## hexagonal Zr5Pt3C [P6_3/mcm, No. 193]
DFT-r2SCAN results
magnetic moment: 0.0 μB per atom

## Na2OsNbO6 [C2/m]
DFT-r2SCAN results
magnetic moment: 0.0 μB per atom

## EuRhAsH [P4/nmm]
r2SCAN+U results
energy of the trivalent state relative to the divalent state: 0.69 eV per ion
volumetric shrinkage −ΔV/V on valence change from 2+ to 3+: 10.6 %

## rhombohedral NaBiCo2O6 [R3, No. 146]
DFT-HSE06 results
computed E_g (direct): 1.06 eV

## orthorhombic KGeCl3 [P2_12_12_1, No. 19]
r2SCAN+rVV10 results
E_f: -1.5 eV per atom

## tetragonal La4Al3O10 [I4/mmm, No. 139]
DFT-PBE results
density ρ: 6.56 g/cm³
energy relative to competing phases: 62 meV/atom
atomization energy per atom: 6.63 eV per atom
density of states at the Fermi level: 0.17 per eV per atom

## CeRhIn [P-62m]
DFT-PBE results
magnetic moment: 0.0 μB per atom

## rhombohedral Ti2OsPt3Zn2 [R3m, No. 160]
DFT-r2SCAN results
atomic volume: 15 A^3/atom

## orthorhombic NaAsF4 [P2_12_12, No. 18]
DFT-r2SCAN results
magnetic moment: 0.0 μB per atom

## L10 FeAu
DFT-r2SCAN results
E_f: 0.1 eV per atom

## tetragonal NbTcO4 [I4_1md, No. 109], double counting: following, kelvin: 600
PBEsol+DMFT at 600 K, paramagnetic results
PM-state E_gap (DMFT): 0.3 eV
largest PM-state long-lived site magnetic moment along one axis calculated with DMFT: 1.6 Bohr magnetons
largest DMFT instantaneous on-site magnetic moment (z component): 2.07 Bohr magnetons

## triclinic K2S2O7 [P1, No. 1]
DFT-r2SCAN results
energy relative to competing phases: 18 meV/atom

## LiTa(BO3)2 [R-3]
DFT-HSE06 results
computed E_g (direct): 5.85 eV
density ρ: 5.07 g/cm³
energy relative to competing phases: 70 meV/atom

## rhombohedral LaUO4 [R-3m, No. 166]
DFT-PBE results
atomic volume: 14 A^3/atom

## natroxalate (Na2C2O4)
r2SCAN+rVV10 results
atomic volume: 11 A^3/atom
measured: volume = 11.92 Å³/atom (295 K, diffraction)

## cubic ordered Hg0.5Cd0.5C2N2 [P-43m, No. 215]
DFT-HSE06 results
computed E_g (direct): 7.56 eV